We ran PW91 on RuCuAl4 intermetallic (I422) (+1% uniaxial strain along [110], other dimensions held) and found that its computed band gap is 0.00 eV.
We ran GGA-PBEsol on alpha-quartz-type FePO4 (P3121) (-1.5% biaxial strain in the (11-20) plane, other dimensions held) (remark: not the ground state) and found that its mean distance to the nearest neighbour is 1.594 Å, its shortest distance from P to its first shell of neighbours is 1.541 Å and its longest distance from P to its first shell of neighbours is 1.545 Å.
We ran MACE-MPA-0 (machine-learned potential) on Cd5Zn5S2Te8 (Cm) (+1% biaxial strain in the (100) plane) and found that its energy relative to the unstrained cell is 1.507 meV/atom and its mean in-plane stress, positive in tension is 0.766 GPa.
We ran GGA-PBEsol on hexagonal trisodium antimonide (-2.4% biaxial strain in the (11-20) plane) (remark: without LO-TO splitting) and found that its highest zone-center phonon frequency is 214 cm-1.
When AuSn (Pm-3m) is calculated with GGA-PBEsol, the formation energy is -0.05 eV/atom. In experiments on AuSn (P63/mmc), the formation enthalpy is -30.5 kJ/mol (at 273 K, by metal solution calorimetry).
We ran PET-OMat-S+D3(BJ) (machine-learned potential) on tetradymite-type Sb2SeTe2 (+1.6% biaxial strain in the (0001) plane, other dimensions held) and found that its energy relative to the unstrained cell is 3.750 meV/atom and its mean in-plane stress, positive in tension is 1.238 GPa.
We ran GGA-PBEsol on ordered Ga0.25Al0.75N (P3m1) (+0.8% uniaxial strain along [0001]) and found that its volume is 10.7 Å³/atom.
When Y3Sc2InN6 (Cm) (+1% biaxial strain in the (001) plane) is calculated with GGA-PBEsol, the longest distance from In to its first shell of neighbours is 2.529 Å and the strain normal to the (001) plane is -0.591 %.
We ran GGA-PBE on Hg4S2SeTe (P3m1) and found that its formation energy is -0.18 eV/atom.
We ran PBE0+D3(BJ) on Sr2SnTiO6 (I4/m) and found that its computed smallest direct gap is 5.479 eV.
When Mg3CuO4 (C2/m) is calculated with MACE-MPA-0 (machine-learned potential) (remark: without LO-TO splitting), the highest zone-center phonon frequency is 511 cm-1.
When Li2TaNbO6 (R3) (R3 order with 60% unlike pairs) is calculated with LDA, the density is 5.918 g/cm³, the mean distance to the nearest neighbour is 1.898 Å, the lattice constant a is 5.154 Å and the lattice constant c is 28.09 Å.
When the platinum nickel silicide PtNiSi2 (Pmn21) (-1.6% biaxial strain in the (001) plane) is calculated with LDA, the longest distance from Si to its first shell of neighbours is 2.689 Å and the strain normal to the (001) plane is 1.767 %.
We ran PET-OMAD-S (machine-learned potential) on LaZnPO (P4/nmm) (-1% biaxial strain in the (100) plane) and found that its energy relative to the unstrained cell is 1.381 meV/atom and its mean in-plane stress, positive in tension is -1.279 GPa.
We ran SCAN on Ag2AlBZrO6 (R3m) and found that its volume is 12.8 Å³/atom.
When a sheet of SnGeSb4Te8 is calculated with rev-vdW-DF2, the electron affinity is 4.25 eV.
When sodium antimony hexafluoride (Fm-3m) is calculated with rev-vdW-DF2, the volume is 19.0 Å³/atom. In the lab, NaSbF6 (Fm-3m) shows a volume of 17.13 Å³/atom (diffraction).
We ran LDA on the cadmium bismuth telluride Cd2Bi2Te5 (P-3m1) and found that its lowest optical phonon at the zone centre (negative if imaginary) is 21.27 cm⁻¹.
When the barium titanium tin oxide Ba3Ti2SnO9 (Cmmm) (+2.4% uniaxial strain along [100], other dimensions held) is calculated with SevenNet-0 (machine-learned potential), the energy relative to the unstrained cell is 6.699 meV/atom and the uniaxial stress, positive in tension is 6.380 GPa.
We ran PET-OMAD-S (machine-learned potential) on Mo3Si5C8 (P3m1) and found that its volume is 11.2 Å³/atom.
When alpha-trisilicon tetranitride (P31c) (-0.75% biaxial strain in the (0001) plane) is calculated with GFN1-xTB (tight binding) (remark: doubtful), the hole mass (harmonic mean over directions) is 2.521 m_e.
We ran HSEsol on MoSTe (R3m) and found that its computed smallest direct gap is 1.802 eV.
We ran PET-OMat-S (machine-learned potential) on the indium aluminum antimonide InAl5Sb6 (C222) (+3.6% uniaxial strain along [100]) and found that its volume is 31.6 Å³/atom.
We ran SCAN on epsilon-tantalum(III) nitride (P-62m) and found that its computed band gap is 0.00 eV. When it is measured, the band gap is 0 eV (ε, hexagonal, a metal, no gap).